Computed values

| Formula | Symmetry | System | experimental value | Method | Result |
|---|---|---|---|---|---|
| Mg3(PO4)2 | P-1, no. 2 | - | - | a hybrid's calculation of manganese's light (HSE06 ΔSCF on r2SCAN+U's structure, scaled to measurement) | emission energy Eem of Mn²⁺ 1.8 eV |
| Ca3CuAg | P2_1/m, no. 11 | - | - | r2SCAN | G-modulus 13 GPa; E 35 GPa |
| CdZnGe2As4 | I-4 | - | - | HSE06 | calculated Eg^dir 0.71 eV; calculated Eg^SOC 0.61 eV |
| InGaN2 | Pna21 | - | In0.5Ga0.5N (alloy, wurtzite, P63mc): band gap 1.75 eV (film, 295 K, optical absorption) | DD-r2SCANH with spin-orbit coupling | calculated band-gap energy 1.93 eV |
| Ga3O3(AsO4) | R3m, no. 160 | - | - | r2SCAN | net magnetic moment μ 0.00 μB/atom |
| Zr2ON2 | C2/m, no. 12 | Sb_Zr | - | r2SCAN, against HSE06's band edges | position of the defect's donor level below E_CBM 0.57 eV; acceptor charge transition level referenced to the VBM 2.32 eV; min(ET − EV, EC − ET) for the deepest defect level 0.57 eV |
| Li2C2H2N10·3H2O | P-1, no. 2 | (100) face | - | r2SCAN+rVV10 | semilocal electron affinity χ = E_vac − EC 1.42 eV; semilocal IP 5.57 eV |
| ScFe3Si2 | P6/mmm, no. 191 | - | - | r2SCAN | D_calc 5.54 g/cc; formation energy ΔEcp relative to the most competing phases 6 meV atom⁻¹; atomisation energy per atom 5.03 eV/atom; DOS at the Fermi level 0.17 per eV per atom |
| Sc3GaN | Pm-3m, no. 221 | (310) face | - | r2SCAN+rVV10 | surface energy 1.98 J/m² |
| Hf9Mo4S | P6_3/mmc, no. 194 | - | - | r2SCAN | atomic volume 19.7 Å³/atom |
| orthorhombic LaGaO3 | Pnma | - | volume 11.78 Å³/atom (diffraction) | HSE06 | atomic volume 11.8 Å³/atom |
| Sc6OsO12 | R-3, no. 148 | - | - | r2SCAN | largest atomic magnetic moment 0.87 μ_B; spontaneous magnetization 0.00 T |